Simulation summary

Q: What does MACE-MPA-0 (machine-learned potential) give for rutile MoO2?
A: The volume per atom is 12.2 Å³/atom.
In the lab, MoO2 (P42/mnm) shows a volume of 11.02 Å³/atom (diffraction).

Q: What does DFT-PBEsol give for Y2TiAlN4 (P-42m)?
A: The volume per atom is 14.2 Å³/atom.

Q: What does EAM (force field) give for FePt3Ni2 (P4/mmm)?
A: The volume per atom is 12.7 Å³/atom.

Task: estimate the DFT-PBE result for NaLiH2 (P4/mmm).
Answer: volume per atom 11.3 Å³/atom

Task: estimate the SevenNet-0 (machine-learned potential) result for HfSnO4 (Pmmm).
Answer: volume per atom 12.6 Å³/atom

Task: estimate the PBE+D3(BJ) result for InGaTe2 (Pm).
Answer: volume per atom 32.2 Å³/atom

Q: What does DFT-PBE give for cubic SrTiO3 (Pm-3m)?
A: The volume per atom is 12.3 Å³/atom.
When SrTiO3 (Pm-3m) is measured, the volume is 11.91 Å³/atom (diffraction).

Task: estimate the r²SCAN+D3(BJ) result for GeAsSe (Pnna).
Answer: volume per atom 25.7 Å³/atom
Experimentally, GeAsSe (Pnna) has a volume of 24.94 Å³/atom (diffraction).

Q: What does DFT-PBE give for Ca4SnPbO8 (P2/m)?
A: The volume per atom is 13.9 Å³/atom.

Task: estimate the PET-OMat-S (machine-learned potential) result for hcp Ru.
Answer: volume per atom 13.8 Å³/atom
In the lab, it shows a volume of 13.55 Å³/atom (diffraction).

Q: What does DFT (LDA) give for GaAlO3 (R32)?
A: The volume per atom is 9.1 Å³/atom.

Q: What does rev-vdW-DF2 give for W2Mo2SeSTe6 (Pm)?
A: The volume per atom is 24.0 Å³/atom.